Computed values

compound	space group	system	theory	remark	result	experiment
CoB₂	P6₃/mmc	cell parameters taken from RuB₂	HSE06	without LO-TO splitting	highest phonon wavenumber at q = 0 (without LO–TO splitting) 584 cm^-1	-
SrPbCl₄	P4/mmm	cell parameters taken from BaPbCl₄	DD-RSH-CAM+SOC	-	calculated bandgap energy 5.12 eV	-
YCuOSe	P4/nmm	5 GPa	HSE06	without LO-TO splitting	highest phonon wavenumber at q = 0 (without LO–TO splitting) 551 cm^-1	-
V4CrFe	P4/mmm	+1% biaxial strain in the (001) plane	r²SCAN	-	average DOS within approximately ±0.2 eV of the Fermi level 0.657 states/eV per atom; E_strained − E_unstrained 3.406 meV atom⁻¹; average in-plane stress (tensile positive) 4.320 GPa	-
TaS₄	P4/mcc	-	r²SCAN	-	calculated bandgap energy 0.00 eV	-
Lu₂ZnIn	P4/mmm	-	LDA (VWN)	-	average DOS within approximately ±0.4 eV of the Fermi level 0.635 states/eV per atom	-
VBiTe	Pmn21	-	PBEsol+DMFT	not the ground state	largest persistent d-electron local moment in the paramagnet 2.709 Bohr magnetons; highest instantaneous on-site magnetic moment of the d electrons 3.008 Bohr magnetons	-
SrZn2GaGe	I4mm	-	PET-OMAD-S (machine-learned potential)	-	bulk modulus K 58 GPa	-
Mn₂AlB₂ MAB phase	-	uniaxially strained by +1% along [100]	r2SCAN+rVV10	-	magnetization M 0.19 μB/atom	-
A15 Zr3Au	Pm-3n	-	HSE06	-	average DOS within approximately ±0.4 eV of the Fermi level 0.699 states/eV per atom; ω_max(Γ) of the simulation cell 235.1 cm^-1	-
Bi2O2Se	I4/mmm	-	LDA	-	lowest zone-center optical phonon frequency (negative if imaginary) 61.19 cm^-1	-
tetragonal zircon BiVO₄	-	uniaxially strained by +1.6% along [100]	PBE0	-	volume 14.4 Å³ per atom	unstrained BiVO4 (I41/amd): volume = 14.63 Å³/atom (diffraction)